| Compound | Space group | Case | Method | Remark | Result | measured |
|---|---|---|---|---|---|---|
| (001) PtTa2 surface | I4/mmm | 12.7 Å thick film | TM | - | near-Fermi-level density of states (DOS, window half-width ≈ 0.2 eV) 1.095 states/eV per atom | - |
| CrNb2Ta3C6 | P3m1 | Fe_Cr, 1 out of 4 | DFT (r2SCAN) | - | near-Fermi-level density of states (DOS, window half-width ≈ 0.4 eV) 0.320 states/eV per atom; spin polarisation in the vicinity of the Fermi level -5.11 %; total magnetization of the cell 9.416 μB; largest local spin magnetic moment μ_spin 2.777 μB | - |
| Mg2Hg2Te3Se | Pm | - | PET-OMAD-S (machine-learned potential) | - | G_Hill 10.26 GPa; E_VRH 28.26 GPa; highest phonon frequency at q = 0 for the cell used in the calculation 270.8 1/cm; mixing energy relative to MgHgTe2 and MgHgSe2 in the Pmn21 structure -11.77 meV/atom; Poisson's ratio (Voigt–Reuss–Hill average) 0.377; longitudinal sound speed in the polycrystalline material 2.970 km s⁻¹ | - |
| reidite (ZrSiO4) | I41/a | Mg substituting for Zr, 1 in 8 | hybrid DFT (HSE06) | - | substitutional energy 9.30 eV | - |
| ilmenite-type SnZnO3 | R-3 | - | HISS | - | calculated largest E_g near the Fermi energy 4.696 eV; calculated HOMO-LUMO energy gap ΔE_HL 4.696 eV | band gap = 3.7 eV (powder, optical absorption) |
| WS2O | P4/mmm | - | vdW-DF-C09 | - | Θ_D (elastic) 419.2 K | - |
| SnGe4Se4Te | R3m | - | HISS | - | calculated electronic band gap 0.50 eV | - |
| Ni3Fe2Mn | P4/mmm | - | PBEsol+DMFT | - | largest lasting magnetic moment of any d shell in the paramagnetic regime 2.388 μB; maximum instantaneous local moment of a d shell 2.908 μB | - |
| (101) FeCr4Nb5 surface | P4/mmm | 12.0 Å thick film | hybrid DFT (HSE06) | - | near-Fermi-level density of states (DOS, window half-width ≈ 0.2 eV) 0.645 states/eV per atom; spin polarisation in the vicinity of the Fermi level -31.14 %; largest local spin magnetic moment μ_spin 3.777 μB | - |
| RbIn5S8 | C2/m | As substituting for S (site 2 of 4), 6.25% As | hybrid DFT (HSE06) | - | calculated largest E_g near the Fermi energy 1.473 eV; calculated HOMO-LUMO energy gap ΔE_HL 0.000 eV | - |
| Pt3VS2Se6 | - | Rh_Pt (site 3 of 3) in a sheet, with 11.1% rhodium | DFT-PBEsol | - | electron affinity χ 5.04 eV | - |
| Sn5CdTe3Se3 | P1 | - | DFT (r2SCAN) | doubtful | effective mass of electrons 0.25 m0 | - |
| AgLa5 | P4/mmm | Cd_Ag, 1 out of 4 | DFT-PBEsol | - | substitutional energy -0.10 eV | - |
| Nb5Si3 | Fmmm | Mn_Nb (4-fold site), 1 out of 20 | DFT (r2SCAN) | - | near-Fermi-level density of states (DOS, window half-width ≈ 0.4 eV) 0.388 states/eV per atom; spin polarisation in the vicinity of the Fermi level 10.17 %; total magnetization of the cell 2.786 μB; largest local spin magnetic moment μ_spin 3.043 μB | - |
| SnIrMnTi | F-43m | Ir_Sn[0], 32-site supercell | DFT (LDA) | doubtful | total magnetization of the cell 0.003 μB; largest local spin magnetic moment μ_spin 0.000 μB | - |
| Bi2K2RbCs3 | P3m1 | - | DFT (r2SCAN) | - | unit-cell parameter a 6.345 angstrom; lattice parameter c 12.07 angstrom | - |
| Zn4Cu2Mg | I4/mmm | - | DFT (r2SCAN) | - | unit-cell parameter a 6.364 angstrom; lattice parameter c 4.908 angstrom | - |
| Ta7ZrC4 | P3m1 | - | DFT (r2SCAN) | - | polycrystalline transverse sound velocity 3.208 km s⁻¹; Θ_D (elastic) 439.1 K | - |
| BiSc7Te2Se2 | P1 | far configuration | vdW-DF3-opt1 | - | near-Fermi-level density of states (DOS, window half-width ≈ 0.4 eV) 0.907 states/eV per atom | - |
| ZrS2 | P63mc | As_S (site 1 of 2), 1 out of 16 | TASK | - | largest local spin magnetic moment μ_spin 0.310 μB | - |
| Sc2AlN3 | P21/m | (100) surface, 10.6 Å film | DFT-PBEsol | - | work function Φ 3.57 eV | - |
| AgRuSrP | P4/nmm | - | DFT (LDA) | doubtful: it includes the strain energy of another functional's geometry | E_f -0.63 eV atom⁻¹ | - |
| Sb10Se3 | R-3m | P substituting for Se (6-fold site), 1 in 12 | r2SCAN+D3(BJ) | - | unit-cell parameter a 4.222 angstrom; lattice parameter c 73.95 angstrom; ⟨d⟩ from the doped site to its 6 NNs 2.932 angstrom; lattice volume change on a per-atom basis -0.267 % | - |
| AgPdSrBa | C2 | - | PET-OMat-S (machine-learned potential) | - | V/N 32.1 Å³/atom | - |
| Cr2S3Se | P3m1 | Se_Cr[0] (next to 3 S and 3 Se), 24-site supercell | vdW-DF-C09 | doubtful: the moment doesn't fit the electron count, so bands are partly filled on this k-mesh | calculated HOMO-LUMO energy gap ΔE_HL 0.000 eV | - |
| Sr6Cu5AgZn6 | P-6 | - | hybrid DFT (HSE06) | doubtful: it includes the strain energy of another functional's geometry | mixing energy relative to SrAgZn and SrCuZn in the P-62m structure -0.166 meV/atom | - |
| AlSr2BaO4F | I4/mcm | In_Sr, 1 out of 8 | OFR2 | - | calculated largest E_g near the Fermi energy 2.667 eV; calculated HOMO-LUMO energy gap ΔE_HL 0.449 eV | - |
| Ba4Hf2ZrTiS12 | I4mm | - | DFT-PBEsol | - | theoretical density 5.002 g/cm^3; mean nearest-neighbour distance 2.608 angstrom; unit-cell parameter a 9.816 angstrom; lattice parameter c 9.855 angstrom; mean separation ⟨d⟩ between titanium and its 6 closest neighbors 2.407 angstrom; mean separation ⟨d⟩ between zirconium and its 6 closest neighbors 2.485 angstrom | - |
| Ba4As2ClI | P2/m | Vac_Cl[0], 32-site supercell | DD-r2SCANH | doubtful: a hybrid seldom loses a moment, so this one has probably kept a false state from its start | calculated largest E_g near the Fermi energy 1.519 eV; calculated HOMO-LUMO energy gap ΔE_HL 0.000 eV; total magnetization of the cell 0.000 μB; largest local spin magnetic moment μ_spin 0.000 μB | - |
| (001) Au3Pd2Ca2 surface | C2/m | 6.4 Å thick film | hybrid DFT (HSE06) | - | calculated electronic band gap 0.00 eV | - |
| (110) Cu2NiMo surface | P4mm | 5.5 Å thick film | PET-OMat-S (machine-learned potential) | - | surface formation energy 2.19 J/m² | - |
| In5Rh2Ba | Immm | - | DFT (r2SCAN) | - | V/N 24.2 Å³/atom | - |